First-principles data

compound; space group; case; theory; remark; computed band gap [eV]; experiment
C₇H₇NO₃S; P-1; 6 GPa; HSE06+D3(BJ); -; 2.57; -
Ba7Y3S2; Cmmm; -; HSEsol; -; 0.00; -
Bi3 In1 S6; R3m; 1 GPa; rMS-RPBEl; -; 0.97; -
PdCoO₂ delafossite; -; shear strain of +3% between the [1-100] and [0001] directions; GGA-PBEsol; -; 0.00; unstrained PdCoO2 (delafossite, R-3m): band gap 0 eV (metallic, no gap)
In4 Ir1; Im-3m; with the lattice vectors of FeIn₄; TPSS; -; 0.00; -
BaSiO3; R-3m; -; DFT-LDA; -; 3.54; -
Al1 In2 P3; C2/m; -; SCAN+rVV10; -; 0.00; -
C1 Mo2 N1 Nb2; P3m1; -; WC; -; 0.00; -
hexagonal cadmium telluride; -; shear strain of +3% between the [0001] and [11-20] directions; GLLB-SC; -; 1.33; CdTe (P63mc): band gap 1.47 eV (film, UV-Vis absorption)
Pb6 S2 Se1 Te3; Pmmm; +1.5% biaxial strain parallel to (001); r²SCAN+rVV10; doubtful: the gap is so narrow that the bands may be crossed or inverted; 0.12; -
K4 Ni1 Pd1 Se4; C2/m; -; GW (G0W0@r²SCAN); -; 1.58; -
Nb1 Ta7; P4/mmm; -; r2SCAN meta-GGA; -; 0.00; -
BiO₂ (bismuth dioxide); C2/c; +3% biaxial strain parallel to (001); evGW0@r²SCAN; -; 2.22; unstrained BiO2 (monoclinic, C2/c): optical gap 2.0 eV (powder, UV-Vis diffuse reflectance)
Hf2 Se8 Ti1 Zr1; C2/m; -; BEEF-vdW; -; 0.00; -
At1 O4 Y3; P4/mmm; with the lattice vectors of La₃O₄At; LC-ωPBE; -; 7.45; -
B2 Fe1 Os2 Zr1; Cmmm; parallel spins; DFT-LDA; -; 0.00; -
C₅H₅ClIN; P2₁/m; -2.25% [001] uniaxial strain; HSE06+D3; -; 3.07; -
Ge4 Hf1 V6 Zr1; Amm2; +2.4% biaxial strain parallel to (001), zero out-of-plane strain; GGA-PBEsol; -; 0.00; -
Au4 Cd1 Hf1; C2/m; with the lattice vectors of HfAu₄Zn; GAM; -; 0.00; -
Ge (germanium); P4₃2₁2; +1% biaxial strain parallel to (001); HSE06 hybrid DFT; -; 0.92; -
GdAg2In; Fm-3m; +4.5% shear strain between [110] and [001]; HISS; -; 0.00; -
In1 O3 Ti4; P6₃/mmc; with the lattice vectors of Ti₄InN₃; GGA-PBEsol; -; 0.00; -
Al1 Ge1 Te3; P-31m; with the lattice vectors of InGeTe₃; r2SCAN meta-GGA; -; 0.98; -
S8 V1 W1 Zr2; Pmm2; -; HSE06+D3(BJ); -; 0.00; -